| Formula | Symmetry | System | Functional | Result | observed |
|---|---|---|---|---|---|
| GeS | Cmc2₁ | - | HSE06+D3 | highest vibration at Γ, without the longitudinal shift, in HSE06 310 cm⁻¹; share of the strongest infrared line in the strength of all, in HSE06 39 %; strength of the strongest infrared line in HSE06 418 km/mol per formula unit; strength per volume of all the infrared lines in HSE06 25.00 km/mol per Å³; frequency of the strongest infrared line in HSE06 223 cm⁻¹ | - |
| CuF₅Zn₂ | Cmcm | - | r²SCAN0 | energy of formation -2.31 eV/atom | - |
| ordered W₀.₇₅Mo₀.₂₅Se₂ | P6̄m2 | - | DD-r²SCANH with spin-orbit coupling | excess of the least direct gap over the band gap by DD-r2SCANH 0.07 eV | - |
| ordered GeTe₀.₅S₀.₅ | R3̄m | - | r²SCAN with the gap of HSE06, with independent particles | film's extinction coefficient k at 248 nm 2.61; film's refractive index n at 248 nm 0.74 | - |
| AlRhSc₂ | P4/mmm | - | r2SCAN meta-GGA | volume 17.9 Å³/atom | - |
| BeO₂Zn | Pna2₁ | - | evGW0 | computed band gap 6.05 eV | - |
| LuMnO3 | Pnma | - | r²SCAN+U | computed band gap 0.54 eV | LuMnO3 (P63cm): band gap 1.1 eV (single crystal, onset of optical conductivity) |
| Mg2TeSe | R3m | - | r²SCAN+rVV10 | lattice thermal conductivity along a at 300 K by the Boltzmann equation in r2SCAN 13.10 W/(m K); lattice thermal conductivity along b at 300 K by the Boltzmann equation in r2SCAN 13.10 W/(m K); lattice thermal conductivity along c at 300 K by the Boltzmann equation in r2SCAN 10.39 W/(m K); free path beyond which half of the heat is carried at 300 K by the Boltzmann equation in r2SCAN 83.0 nm; mean lattice thermal conductivity with one isotope of each element at 300 K by the Boltzmann equation in r2SCAN 12.92 W/(m K); share of the heat-carrying phonons' scattering that is by four-phonon collisions at 300 K by the Boltzmann equation in r2SCAN 15.9 % | - |
| Ga2Ge2O7 | P-1 | temperature: 300 | Boltzmann equation in PET-MAD, on a structure that the potential relaxed and DFT didn't | mean lattice thermal conductivity at 300 K by the Boltzmann equation in a learned potential 5.36 W/(m K); lattice thermal conductivity in its best direction at 300 K by the Boltzmann equation in a learned potential 6.78 W/(m K); lattice thermal conductivity in its worst direction at 300 K by the Boltzmann equation in a learned potential 3.52 W/(m K); ratio of the best direction's lattice thermal conductivity to the worst's at 300 K by the Boltzmann equation in a learned potential 1.93; mean lattice thermal conductivity with one isotope of each element at 300 K by the Boltzmann equation in a learned potential 5.40 W/(m K); mean width of the phonons, as a share of their frequency, at 300 K by the Boltzmann equation in a learned potential 1.93 % | - |
| InNOZn | Pmc2₁ | - | HSE06 hybrid DFT | computed least direct gap 1.12 eV | - |
| P₂S₆Sn₂ | P2₁/c | (011) surface plane | r²SCAN+rVV10 | ionization energy 5.88 eV | - |
| LuMoO4 | C2/c | - | harmonic phonons in HSE06 (with PBEsol+U's Born charges) | root-mean-square displacement of O along one axis at 298 K by HSE06 0.077 Å; mean frequency of O's phonons by HSE06 451 cm⁻¹ | - |